Simulation summary

crystal	space group	case	method	remark	result	lab value
TaNb3Mo4	Pmmm	W substituting for Mo (next to 4 Nb and 4 Ta), 1 in 16	HSE	-	density of states within about 0.4 eV of the Fermi energy 0.604 states/eV per atom	-
zinc-blende CdS	F-43m	-	r²SCAN	-	lattice parameter along the a axis 5.883 angstrom	a = 5.832 Å (cubic, 300 K)
CrNb₅	Cmmm, #65	-	LDA	doubtful: it includes the strain energy of another functional's geometry	formation energy per atom 0.09 eV atom⁻¹	-
InPt₂SbSr	P2₁/m, #11	-	OFR2	-	density of states within about 0.2 eV of the Fermi energy 0.527 states/eV per atom	-
Co₃Cu	-	(11-20) film, about 7 Å thick ({110} on the underlying cubic axes), with Ag for the outermost Cu	HSE	-	computed energy gap 0.00 eV	-
Pt₁₂W	Im3̄, #204	(001) facet, 11.1 Å film	HSE	-	work function φ 5.46 eV	-
Al₆Co₂Ni₃Ru	P2/m, #10	(100) facet, 12.1 Å film	BLYP	doubtful: it includes the strain energy of another functional's geometry	γ_surf 1.34 J/m2	-
Se₃TaTl	Pnma, #62	(010) facet, 3.6 Å film	PET-MAD-S 1.6 (machine-learned potential)	-	γ_surf 0.19 J/m2	-
In2PSb	P-1	neutral P-on-In antisite (next to 1 P and 4 Sb), 36-atom cell	r²SCAN	-	mean outward relaxation of the nearest neighbours around the defect -0.146 angstrom; displacement d_max of the most displaced host atom 0.848 angstrom	-
CuSiY	P6₃/mmc, #194	(112̄0) facet, 8.2 Å film	GGA-PBEsol	-	density of states within about 0.2 eV of the Fermi energy 0.461 states/eV per atom	-
Co₄Ge₆Hf	I4̄2m, #121	(001) facet, 8.5 Å film	r²SCAN	-	γ_surf 1.33 J/m2	-
LaPt	Fm3̄m, #225	(110) facet, 4.2 Å film	r2SCAN+SOC	-	density of states within about 0.2 eV of the Fermi energy 0.941 states/eV per atom	-
AgCaGaMg	F4̄3m, #216	Au_Ag center, 1 in 8	LDA	-	density of states within about 0.4 eV of the Fermi energy 0.447 states/eV per atom	-
Al₇AsP₆	Imm2, #44	neutral V_Al center (site 2 of 4), 28-atom cell	PBEsol+D3(BJ)	doubtful: the moment doesn't fit the electron count, so bands are partly filled on this k-mesh	total spin magnetic moment of the cell 1.15 Bohr magnetons; highest spin magnetic moment among all atomic sites 0.140 Bohr magnetons	-
Au₆RhZr₂	C2/m, #12	(001) facet, 18.7 Å film	OFR2	doubtful: it includes the strain energy of another functional's geometry	γ_surf 1.63 J/m2	-
Zn2TaN3	C2/m	-	DD-r2SCANH	-	computed energy gap 2.03 eV	Zn2TaN3 (alloy, P63mc): band gap = 2.4 eV (film, UV-Vis absorption)